DFT results

At the r²SCAN level, Nb2VSn [Ama2] shows a volume per atom of 17.5 Å^3/atom.

According to PBE+D3, GaAl3Sb4 [P-43m, #215] has a volume per atom of 29.8 Å^3/atom.

At the PBE+D3(BJ) level, ScYCl6 [R3, #146] shows a volume per atom of 27.3 Å^3/atom.

At the PET-MAD-S 1.6 (machine-learned potential) level, Ga4In3ScN8 [P1, #1] shows a volume per atom of 13.2 Å^3/atom.

According to rigid-ion Morse (force field), Mg3ZnO4 [P4/mmm] has a volume per atom of 9.4 Å^3/atom.

At the SevenNet-l3i5 (machine-learned potential) level, GeSi2O6 [C222, #21] shows a volume per atom of 14.9 Å^3/atom.

At the PET-OMat-S (machine-learned potential) level, Ga6Al5InAs3Sb9 [Cm] shows a volume per atom of 28.9 Å^3/atom.

At the PBE level, Mg2Cd2Zn3HgTe8 [Cm] shows a volume per atom of 33.2 Å^3/atom.

According to EAM (force field), AlAg [P-6m2, #187] (remark: doubtful: it relaxed to a cell whose proportions differ from the given one's by over 8%) has a volume per atom of 16.9 Å^3/atom. Experiment gives AlAg (R-3m) a volume of 17.18 Å³/atom (diffraction).

At the PET-OMAD-S (machine-learned potential) level, Nb2TaTi2HfN6 [Pmm2, #25] shows a volume per atom of 10.3 Å^3/atom.

At the PET-MAD-S 1.6 (machine-learned potential) level, Al12P10SbAs [Amm2, #38] shows a volume per atom of 21.4 Å^3/atom.

At the MACE-MPA-0 (machine-learned potential) level, SnZn2GeO6 [R3, #146] shows a volume per atom of 11.1 Å^3/atom.

At the PBEsol level, MoNaO2 [R-3m, #166] shows a volume per atom of 10.2 Å^3/atom.

According to PBE+D3, BiSbSeTe2 [C2/m, #12] has a volume per atom of 32.2 Å^3/atom.

According to GFN1-xTB (tight binding), SnSi2Ge2 [Cm, #8] has a volume per atom of 24.6 Å^3/atom.

At the PBEsol level, copper chromium disulfide [R3m, #160] shows a volume per atom of 15.7 Å^3/atom. Measurements on it find a volume of 16.20 Å³/atom (4 K, diffraction).